TiZrHfS6 (space group P3m1, No. 156) was studied in MACE-MPA-0 (machine-learned potential), where its bulk modulus B equals 94 GPa. Within SevenNet-0 (machine-learned potential), Zr2Hf3N5 (space group C2/m, No. 12) is found to have a bulk modulus B of 270 GPa. Within SevenNet-0 (machine-learned potential), TiZn2Ge (space group P4/mmm) is found to have a bulk modulus B of 102 GPa. SnZnTe2 (space group P-6m2) was studied in rev-vdW-DF2, where its volumetric mass density equals 4.937 g/cm3, its average nearest-neighbor distance equals 2.766 Å, its cell parameter a equals 4.292 Å, its lattice parameter c equals 18.52 Å and its mean distance between the tellurium site and the 3 closest atoms equals 2.766 Å. cubic perovskite barium bismuthate was studied in DFT-PBEsol, where its near-Fermi-level density of states (DOS, window half-width ≈ 0.2 eV) equals 0.161 states/eV per atom. sodium azide (space group C2/m, No. 12) (P = 4.5 GPa) was studied in DFT-PBEsol, where its hole conductivity effective mass (directional harmonic mean) equals 2.290 m_e. Al4NiPt2Co (space group I4mm, No. 107) (ε_biax = -2% in the (001) plane) was studied in DFT-PBEsol, where its cell parameter a equals 3.951 Å, its lattice parameter c equals 13.28 Å, its volumetric mass density equals 9.866 g/cm3, its average nearest-neighbor distance equals 2.518 Å, its d_min(Al–first shell) equals 2.497 Å and its longest center-to-vertex distance in the Al coordination polyhedron equals 3.351 Å. Within DFT-PBEsol, Hf2Mo2CN (space group Cmmm) (+3% biaxial strain in the (010) plane) is found to have a longest center-to-vertex distance in the Mo coordination polyhedron of 2.155 Å and a relative change in the (010) interplanar spacing of -2.407 %. AlGaO3 (space group Cm, No. 8) (P = 6 GPa) was studied in DFT-PBEsol, where its me* equals 0.32 m_e. Within rev-vdW-DF2, AlGaPSb (space group Pmm2, No. 25) (remark: without LO-TO splitting) is found to have a maximum zone-center phonon frequency (no LO-TO splitting) of 388 cm-1. Within r²SCAN+rVV10, sodium hydrosulfide (space group P21/m, No. 11) (+1.8% shear deformation between [001] and [010]) is found to have a calculated bandgap of 3.9 eV. Within DFT-PBE, L12 Fe3Ge (remark: doubtful) is found to have a near-Fermi-level density of states (DOS, window half-width ≈ 0.2 eV) of 0.780 states/eV per atom and a degree of spin polarisation around EF of -20.11 %. An atomically thin sheet of ZnMgSn6O8 (under an in-plane biaxial strain of +4%) was studied in CHGNet 0.3.0 (machine-learned potential), where its E(ε) − E(0) equals 16.90 meV per atom and its mean in-plane stress (σxx + σyy)/2 (negative in compression) equals 1.693 N/m. β-cristobalite silica (space group I-42d, No. 122) (ε_biax = -0.5% in the (001) plane) was studied in PBE+D4, where its volume equals 14 Å3/atom. When unstrained SiO2 (P3221) is measured, the volume is 12.56 Å³/atom (diffraction). Within hybrid DFT (HSE06), InGaAlSb3 (space group P3m1) (+0.75% uniaxial strain along [1-100]) (remark: doubtful: it includes the strain energy of another functional's geometry) is found to have an E(ε) − E(0) of 0.040 meV per atom. Within DFT (LDA), cubic perovskite PbMoO3 (space group Pm-3m) (at 2 GPa) is found to have a volume of 12 Å3/atom. Within DFT-PBEsol, K2TaNbO6 (space group Pm) is found to have a cell parameter a of 4.006 Å, a lattice constant b of 3.980 Å, a lattice parameter c of 7.996 Å, a volumetric mass density of 5.837 g/cm3, an average nearest-neighbor distance of 2.106 Å and a lattice angle β of the conventional cell of 90.05 °. Within r²SCAN+rVV10, Sc2SrB2O7 (space group R32, No. 155) (at the lattice parameters of BaSc2B2O7) is found to have a me* of 0.62 m_e. NbMoS4 (space group Cm) (on the lattice of NbMoSe4) was studied in rVV10, where its calculated bandgap equals 0.0 eV. Within GFN1-xTB (tight binding), wurtzite SiGe (uniaxially strained by -1.2% along [11-20]) (remark: without LO-TO splitting) is found to have a maximum zone-center phonon frequency (no LO-TO splitting) of 339 cm-1. When Si0.5Ge0.5 (diamond-type random alloy, Fd-3m) is measured, the highest zone-centre phonon is 490 cm⁻¹ (film, 300 K, Raman scattering). Within MEAM (force field), Mn2CoNi (space group Pmmm) (+2.4% biaxial strain in the (010) plane, other dimensions held) is found to have an E(ε) − E(0) of 14.74 meV per atom and an average in-plane stress (tensile positive) of 8.038 GPa. Within B3LYP, ZrSiO4 (space group Cmmm) is found to have a calculated lowest direct band-gap energy E_dir of 3.495 eV. PtFe2Mn (space group Pmm2, No. 25) was studied in DFT-PBE, where its calculated bandgap equals 0.0 eV. Within DFT-PBEsol, simple cubic arsenic (remark: doubtful: the k-mesh, or the interpolation on it, may be too coarse) is found to have a bulk modulus B of 87 GPa. In experiments on As (R-3m), the bulk modulus is 41.2 GPa (single crystal, single-crystal X-ray diffraction in helium at room temperature).